First-principles data

- InGaPAs [R3m], +1% biaxial strain in the (0001) plane: PET-OMat-S (machine-learned potential) energy relative to the unstrained cell 2.086 meV/atom, mean in-plane stress, positive in tension 1.306 GPa
- orthorhombic Sn2CuAg5 [Pmm2, #25], uniaxially strained by +1% along [010]: r2SCAN+D3(BJ) density of states within about 0.2 eV of the Fermi level 0.258 states/eV per atom
- GeSi3 [C2/m]: DFT-r2SCAN (remark: without LO-TO splitting) highest zone-center phonon 508 cm⁻¹; vs measured: Si0.75Ge0.25 (diamond-type random alloy, Fd-3m): highest zone-centre phonon = 502 cm⁻¹ (film, 300 K, Raman scattering)
- orthorhombic InSc4N5 [Immm, #71], +1.5% equibiaxial strain in (100): PET-OMat-S+D3(BJ) (machine-learned potential) volume 11.8 Å³ per atom
- tetragonal Pb2SnGe3 [I-4m2, #119]: DFT-PBEsol lattice constant a 4.414 Å, lattice constant c 18.82 Å, density 6.802 g/cm³, mean distance to the nearest neighbour 2.697 Å, shortest distance from Ge to its first shell of neighbours 2.670 Å, longest distance from Ge to its first shell of neighbours 2.728 Å
- BAlN2 [P-4m2]: DFT-r2SCAN calculated smallest direct gap 3.613 eV
- tetragonal Ge5Sn [I-4m2, #119], uniaxially strained by -0.75% along [001]: DFT-PBE volume 25.9 Å³ per atom
- rhombohedral AgNSe3 [R3c, #161]: PBE+D3(BJ) calculated band gap 0.00 eV